Computed values

Formula & Space group & System & Method & Result & measured \\
\hline
Ba$_{3}$In$_{4}$O$_{9}$ & R32, rhombohedral & - & r2SCAN & lattice constant a 5.919 Å; lattice constant c 24.51 Å; density 6.803 g/cm³; mean distance to the nearest neighbour 2.255 Å & - \\
InAl$_{4}$P$_{4}$Sb & R3m, rhombohedral & - & r2SCAN & lattice constant a 4.026 Å; lattice constant c 49.40 Å; density 3.365 g/cm³; mean distance to the nearest neighbour 2.400 Å & - \\
SbNiF$_{6}$ & R$\bar{3}$, rhombohedral & at 6 GPa & r2SCAN & lattice constant a 4.828 Å; density 5.174 g/cm³; mean distance to the nearest neighbour 1.971 Å; shortest distance from Ni to its first shell of neighbours 1.964 Å; longest distance from Ni to its first shell of neighbours 1.964 Å; change in volume -14.33 % & - \\
Pb$_{3}$GeO$_{8}$ & P2, monoclinic & -3% biaxial strain in the (001) plane & r2SCAN & lattice constant a 4.714 Å; lattice constant b 5.672 Å; lattice constant c 5.465 Å; density 9.353 g/cm³; mean distance to the nearest neighbour 1.984 Å; shortest distance from O to its first shell of neighbours 1.863 Å & - \\
MgHg$_{3}$S$_{4}$ & R3m, rhombohedral & +2.4% biaxial strain in the (0001) plane & HSE06 & lattice constant a 4.253 Å; lattice constant c 39.71 Å; density 6.042 g/cm³; mean distance to the nearest neighbour 2.544 Å; shortest distance from Mg to its first shell of neighbours 2.455 Å; longest distance from Mg to its first shell of neighbours 2.533 Å & - \\
ZnIn3AsTe4 & P1 & - & r2SCAN & lattice constant a 7.582 Å; lattice constant b 7.590 Å; lattice constant c 11.60 Å; density 5.555 g/cm³; mean distance to the nearest neighbour 2.645 Å & - \\
PbH3BrClF & Pnma & - & r2SCAN+D3(BJ) & lattice constant a 10.60 Å; lattice constant b 6.947 Å; lattice constant c 7.989 Å; density 3.890 g/cm³; mean distance to the nearest neighbour 1.929 Å; shortest distance from H to its first shell of neighbours 1.735 Å & - \\
perovskite caesium calcium hydride & - & - & r2SCAN & lattice constant a 4.608 Å; density 2.988 g/cm³; mean distance to the nearest neighbour 2.495 Å & a = 4.617 Å (powder diffraction) \\
HfFeAl5 & P4/mmm & - & r2SCAN & lattice constant a 4.081 Å; lattice constant c 6.650 Å; density 5.536 g/cm³; mean distance to the nearest neighbour 2.544 Å; shortest distance from Al to its first shell of neighbours 2.408 Å; longest distance from Al to its first shell of neighbours 2.891 Å & - \\
Cd$_{2}$SnGeAs$_{4}$ & Ama2, orthorhombic & - & r2SCAN & lattice constant a 8.559 Å; lattice constant b 8.534 Å; lattice constant c 11.94 Å; density 5.454 g/cm³; mean distance to the nearest neighbour 2.523 Å & - \\
mercuric cyanamide & P2$_{1}$/c, monoclinic & - & r2SCAN+rVV10 & lattice constant a 5.472 Å; lattice constant b 7.032 Å; lattice constant c 6.705 Å; density 6.632 g/cm³; mean distance to the nearest neighbour 1.442 Å; β of the conventional cell 110.9 ° & a = 5.552 Å (diffraction by Liu et al., on the paper's own axes) \\
La$_{2}$PtAs$_{2}$ & P6$_{3}$/mmc, hexagonal & -3% biaxial strain in the (0001) plane & r2SCAN & lattice constant a 4.244 Å; lattice constant c 15.82 Å; density 8.383 g/cm³; mean distance to the nearest neighbour 2.816 Å; shortest distance from La to its first shell of neighbours 3.060 Å; longest distance from La to its first shell of neighbours 3.241 Å & - \\